First-principles data

Q: What does AM05 give for BaScZn2Ge2 (P-3m1)?
A: The formation energy is -0.52 eV per atom.

Task: estimate the LDA (VWN) result for Pd4SiGe (Imma).
Answer: density of states within about 0.4 eV of the Fermi energy 0.200 states/eV per atom

Q: What does MS2 give for PbMgS2 (R-3m)?
A: The calculated band gap is 1.04 eV.

Task: estimate the optB88-vdW result for Ba2SrCa3Mg6 (C2/m).
Answer: calculated band gap 0.00 eV

Q: What does MACE-MPA-0 (machine-learned potential) give for HgIn₂SnI₄ (C2/m)?
A: The bulk modulus K is 10 GPa.

Task: estimate the r2SCAN result for zinc hexafluorostannate (R3̄) ((0001)-plane biaxial strain: +3%).
Answer: mean atomic volume 13.9 Å³/atom
In the lab, unstrained ZnSnF6 (R-3) shows a volume of 13.55 Å³/atom (diffraction).

Task: estimate the HISS result for Sr3VPO8 (R3m) (remark: without LO-TO splitting).
Answer: highest phonon wavenumber at q = 0 (without LO–TO splitting) 1089 cm^-1

Q: What does PBEsol+SOC give for Sr₃CoO₆ (C2/m) (cell parameters taken from Ba₃CoO₆)?
A: The density of states within about 0.2 eV of the Fermi energy is 0.646 states/eV per atom, the largest local spin magnetic moment μ_spin is 1.440 Bohr magnetons and the maximum absolute site-resolved orbital moment m_orb is 0.042 Bohr magnetons.